{"formula": "LaNiO2", "sg": "P4/mmm", "xc": "r²SCAN+U+rVV10", "theoretical density [g/cm^3]": 7.27, "formation energy ΔEcp relative to the most competing phases [meV atom⁻¹]": 222, "density of states at the Fermi level [per eV per atom]": 0.11}
{"formula": "K4PdP2I2", "sg": "Cmcm", "xc": "HSE06 hybrid DFT", "computed minimum direct band gap [eV]": 2.10}
{"formula": "LiEuAlO3", "sg": "Cc", "xc": "r2SCAN meta-GGA", "E_f [eV per atom]": -2.91}
{"formula": "dititanium monoxide", "sg": "R3", "xc": "r2SCAN meta-GGA", "computed band gap Eg [eV]": 0.00}
{"formula": "Ag1 Sc1 Sn1", "sg": "Ima2", "xc": "r2SCAN meta-GGA", "volume [Å³/atom]": 21.3, "expt.": "volume = 20.96 Å³/atom (293 K, diffraction)"}
{"formula": "Na4Cu2S3", "sg": "C2/m", "xc": "r2SCAN meta-GGA", "theoretical density [g/cm^3]": 2.54, "formation energy ΔEcp relative to the most competing phases [meV atom⁻¹]": 44, "cohesive energy Ec [eV per atom]": 3.25}
{"formula": "tetragonal AIS", "xc": "an optimally tuned hybrid with spin-orbit coupling", "computed band gap Eg [eV]": 1.77, "expt.": "band gap = 1.91 eV (chalcopyrite, 300 K, direct, unpolarised light, photoconductivity)"}
{"formula": "Ac3 K1 S7 Sn1", "sg": "P63", "xc": "r²SCANh", "net spin moment [Bohr magnetons per atom]": 0.00}
{"formula": "Lu1 Mg3 S5 Tl1", "sg": "Pmm2", "xc": "r²SCAN+rVV10", "theoretical density [g/cm^3]": 5.01, "formation energy ΔEcp relative to the most competing phases [meV atom⁻¹]": 41, "cohesive energy Ec [eV per atom]": 4.43}
{"formula": "Eu1 Ga3 Ir1", "sg": "I4mm", "xc": "r2SCAN meta-GGA", "volume [Å³/atom]": 19.6}
{"formula": "Ag1 Mn1 Se2", "sg": "I-42d", "xc": "r²SCAN+rVV10", "volume [Å³/atom]": 24.6}
{"formula": "Be1 Mg2 N2", "sg": "P21/c", "xc": "r2SCAN meta-GGA", "theoretical density [g/cm^3]": 2.67, "cohesive energy Ec [eV per atom]": 4.26}
{"formula": "In2 O1 Y4", "sg": "I4/mmm", "xc": "r2SCAN meta-GGA", "shear modulus [GPa]": 44.4, "modulus of elasticity [GPa]": 110}
{"formula": "caesium hexachloromolybdate(IV)", "sg": "I4/mmm", "xc": "r²SCAN+U+rVV10", "theoretical density [g/cm^3]": 3.59, "formation energy ΔEcp relative to the most competing phases [meV atom⁻¹]": -62}
{"formula": "AcAlCl6", "sg": "Cc", "xc": "r²SCAN+rVV10", "E_f [eV per atom]": -2.30}
{"formula": "Au1 C4 Ca1 Li1", "sg": "C2", "xc": "r2SCAN meta-GGA", "volume [Å³/atom]": 17.1}